In the lab, bulk GaSe (P63/mmc) shows a smallest direct gap of 1.97 eV (powder, diffuse reflectance). PBEsol+D3(BJ)+SOC predicts that a 2D form of 2H β-gallium(II) selenide (2-layer-thick film) has a theoretical smallest direct gap of 1.483 eV.
vdW-DF-cx predicts that neutral antisite Pb on the Zn sublattice in ZnPbO$_{2}$ (space group P4/nmm) (32-atom supercell) has a theoretical largest eigenvalue gap in the neighborhood of the Fermi level of 1.165 eV and a theoretical gap between the highest occupied and lowest unoccupied levels of 1.165 eV.
DFT-LDA predicts that a 2D form of Fe$_{2}$AsCl (space group P4mm) (2-layer-thick film) has a theoretical E$_{g}$ of 0.0 eV.
r2SCAN+D3(BJ) gives a Sb dopant on a S site (site 4 of 4) in MoWS$_{4}$ (space group R3m) (substituted fraction x = 1/16) a lattice constant a of 3.183 Å, a c of 37.71 Å, an average nearest-neighbor distance at the 3-coordinate dopant site of 2.761 Å and a ΔV$_{atom}$/V$_{atom}$ of 2.822 %.
Experiment gives Si3N4 (Fd-3m) a band gap of 5.05 eV. r2SCAN+D3(BJ) gives β-trisilicon tetranitride a theoretical smallest direct gap of 5.141 eV.
DFT (PBEsol) gives HoY$_{3}$N$_{4}$ (space group Pm$\bar{3}$m) a ΔE$_{f}$ of -1.8 eV/atom.
DFT (PBEsol) gives Al$_{2}$InScN$_{4}$(110) (space group Imma) (8.7 Å thick) a CBM depth below vacuum of 2.9 eV.
DFT (PBEsol) predicts that the (100) surface of TiCoSi (space group Pnma) (12.2 Å film) has a theoretical E$_{g}$ of 0.0 eV.